Calculated properties

r2SCAN+rVV10 predicts that PbBi2O5 in Pnma has a volume of 15.7 Å^3/atom.
r2SCAN+rVV10 predicts that DyCl3 in Cmcm has a volume of 23.5 Å^3/atom. When it is measured, the volume is 23.97 Å³/atom (diffraction).
HSE06+D3 gives Ga$_3$SiCN$_3$ in #156 a volume of 10.8 Å^3/atom.
HSE06 hybrid DFT gives yavapaiite-type BaGeP$_2$O$_8$ in #12 a volume of 13.2 Å^3/atom. In experiments on it, the volume is 12.95 Å³/atom (293 K, diffraction).
r2SCAN meta-GGA gives sillenite Bi$_{12}$O$_{20}$P a volume of 16.2 Å^3/atom.
r2SCAN meta-GGA predicts that Sr2Al2Si3 in C2/m has a volume of 24.5 Å^3/atom.
r2SCAN meta-GGA gives Pt$_2$Sc in #141 a volume of 16.3 Å^3/atom.
DFT (PBEsol) predicts that InSc$_5$ in #63 has a volume of 22.8 Å^3/atom.
r2SCAN+rVV10 predicts that IrSbSe4 in P-1 has a volume of 23.6 Å^3/atom.
r2SCANh gives In$_2$Cu$_2$Se$_3$S in #5 a volume of 23.6 Å^3/atom.
r2SCAN meta-GGA predicts that Pu$_4$C$_2$Cl$_5$ in #71 has a volume of 22.5 Å^3/atom.
vdW-DF-cx predicts that RuO2 in P42/mnm has a volume of 10.4 Å^3/atom. In experiments on it, the volume is 10.45 Å³/atom (diffraction).